{"compound": "IrCoSi2", "space_group": "P4/mmm, no. 123", "method": "TPSS", "average volume per atom [Å³/atom]": 12}
{"compound": "PbCd5S2Se4", "space_group": "Cm, no. 8", "system": "-1.5% axial strain in the [010] direction", "method": "PBEsol", "average volume per atom [Å³/atom]": 28}
{"compound": "cubic titanium disulfide", "space_group": "Fd-3m, no. 227", "system": "biaxial ε∥ = +2.25%, (001) plane", "method": "PET-OMAD-S+D3(BJ) (machine-learned potential)", "average volume per atom [Å³/atom]": 18, "experiment": "unstrained TiS2 (C2/m): volume = 39.12 Å³/atom (diffraction)"}
{"compound": "Ni3Ag3Sn2", "space_group": "Pm, no. 6", "method": "PBE", "average volume per atom [Å³/atom]": 16}
{"compound": "VSi5C6", "space_group": "P3m1, no. 156", "method": "PET-OMat-S (machine-learned potential)", "average volume per atom [Å³/atom]": 11}
{"compound": "AlCu", "space_group": "R-3m, no. 166", "method": "EAM (force field)", "remark": "doubtful: it relaxed to a cell whose proportions differ from the given one's by over 8%", "average volume per atom [Å³/atom]": 14, "experiment": "AlCu (C2/m): volume = 14.03 Å³/atom (diffraction)"}
{"compound": "MoFeSn", "space_group": "P63/mmc, no. 194", "system": "biaxial ε∥ = -3%, (0001) plane", "method": "PBEsol", "average volume per atom [Å³/atom]": 15}
{"compound": "ordered CuScS1.5Se0.5", "space_group": "C2, no. 5", "system": "at p = 1.5 GPa", "method": "PBEsol", "average volume per atom [Å³/atom]": 21}
{"compound": "S (sulfur)", "space_group": "Pbam, no. 55", "system": "+2% axial strain in the [001] direction", "method": "LDA", "average volume per atom [Å³/atom]": 19, "experiment": "unstrained S (Fddd): volume = 25.32 Å³/atom (diffraction)"}
{"compound": "HfZrSe4", "space_group": "C2/m", "method": "PET-OMat-S+D3(BJ) (machine-learned potential)", "average volume per atom [Å³/atom]": 24}
{"compound": "AgCu3O2", "space_group": "Cmce, no. 64", "system": "biaxial ε∥ = +1%, (001) plane", "method": "r2SCAN", "average volume per atom [Å³/atom]": 14}
{"compound": "W2MoTaN4", "space_group": "P3m1, no. 156", "system": "-1.2% axial strain in the [1-100] direction", "method": "PBEsol", "average volume per atom [Å³/atom]": 10}